DFT results

compound; symmetry; system; method; remark; result; measured
hexagonal Pt2Si (10-10) surface; -; 5.6 Å film; r²SCAN+rVV10; -; work function 5.26 eV; Pt2Si (I4/mmm): work function 5.17 eV (photoemission in ultrahigh vacuum)
MgMnGe; -; (001) film, about 13 Å thick; DFT-PBEsol; -; theoretical band gap 0.00 eV; -
orthorhombic OsSe2; Pnnm; -; HSE06@PBE; -; theoretical band gap 0.93 eV; -
rhombohedral ordered Hf0.5Ti0.5C; R-3m; B_C center, 1 in 14; MACE-MPA-0 (machine-learned potential); -; substitution energy 1.38 eV; -
triclinic In7As4Sb3; P1; -; DFT-PBE; -; theoretical gap between filled and empty levels 0.021 eV; -
2H-TaS2; P63/mmc; sheet, 4 layers; rev-vdW-DF2; -; work function 6.19 eV; TaS2 (P63/mmc): work function 5.6 eV
c-BN (110) surface; -; 5.1 Å film; hybrid DFT (HSE06); -; theoretical smallest direct gap 4.783 eV; BN (hexagonal (h-BN), P63/mmc): smallest direct gap 6.4 eV (film, 300 K, photocurrent spectroscopy)
rhombohedral WSSe; R3m; sheet, 3 layers; GLLB-SC; -; theoretical band gap 0.73 eV; WSSe (R3m): optical gap 1.77 eV (film, 1 layer, 295 K, micro-photoluminescence peak)
Cd2SeTe; P4/nmm; (100) surface, 8.3 Å film; DFT-PBEsol; -; electron affinity 3.88 eV; -
tetragonal ordered Si0.5Ge0.5C; P-4m2; B_C center (next to 4 Si), 1 in 16; DFT (r2SCAN); -; "lattice constant a 3.161 Å; lattice constant c 9.023 Å; mean distance from the doped site to its 4 nearest neighbours 1.966 Å; change in volume per atom 1.475 %"; -
monoclinic WAsI; Pm; -; r²SCAN+D3(BJ); -; mean distance from I to its 3 nearest neighbours 2.770 Å; -
trigonal ordered Cd0.5Zn0.5Se (11-20) surface; P3m1; 12.4 Å film; PET-MAD-S 1.6 (machine-learned potential); -; surface energy 0.30 J/m2; -
monoclinic ordered Ga0.75Al0.25N; Pm; Va_N^0 center (site 3 of 4), 32-atom cell; DFT-PBEsol; -; "mean outward shift of the defect site's first shell of neighbours -0.052 Å; largest shift of a host atom 0.146 Å"; -
orthorhombic AlIrY; Imma; Zn_Al center, 8.33% Zn; DFT-PBEsol; -; "lattice constant a 5.282 Å; lattice constant b 5.620 Å; lattice constant c 7.222 Å; mean distance from the doped site to its 6 nearest neighbours 2.655 Å; change in volume per atom -0.184 %"; -
Al6TeS2Se3; -; sheet; PBEsol+D3(BJ); doubtful; electron affinity 3.79 eV; -
CdI2-type CoO2; -; sheet, 1 layer; vdW-DF-cx; -; work function 7.71 eV; -
trigonal WNbSSe3; P3m1; Se_S^0 center, 24-atom cell; GFN1-xTB (tight binding); -; density of states within about 0.4 eV of the Fermi level 0.548 states/eV per atom; -
rhombohedral In2ScYN4; R-3m; -; MACE-MPA-0 (machine-learned potential); without LO-TO splitting; highest zone-center phonon 491 cm-1; -
B2CS; -; sheet; revTPSS; -; ionization potential 4.75 eV; -
L21 AlNi2Nb (110) surface; -; 6.3 Å film; DFT (r2SCAN); -; surface energy 2.13 J/m2; -
rhombohedral ordered Ba0.5Sr0.5O (11-20) surface; R-3m; 3.8 Å film; vdW-DF-cx; -; ionization potential 2.60 eV; -
tetragonal AlTlF4; I4/mcm; Va_Tl^0 center, 24-atom cell, from the pure elements; DFT-PBE; -; formation energy 3.37 eV; -
tetragonal In2LiNaTe4; I422; -; DFT-PBEsol; -; volume 29.1 Å³/atom; -
rhombohedral ZnGaInO4; R3m; Va_O^0 center (next to 1 Ga and 3 In), 28-atom cell; DFT (LDA); -; "theoretical widest gap near the Fermi level 0.285 eV; theoretical gap between filled and empty levels 0.201 eV"; undoped ZnGaInO4 (R-3m): band gap 3.5 eV (single crystal)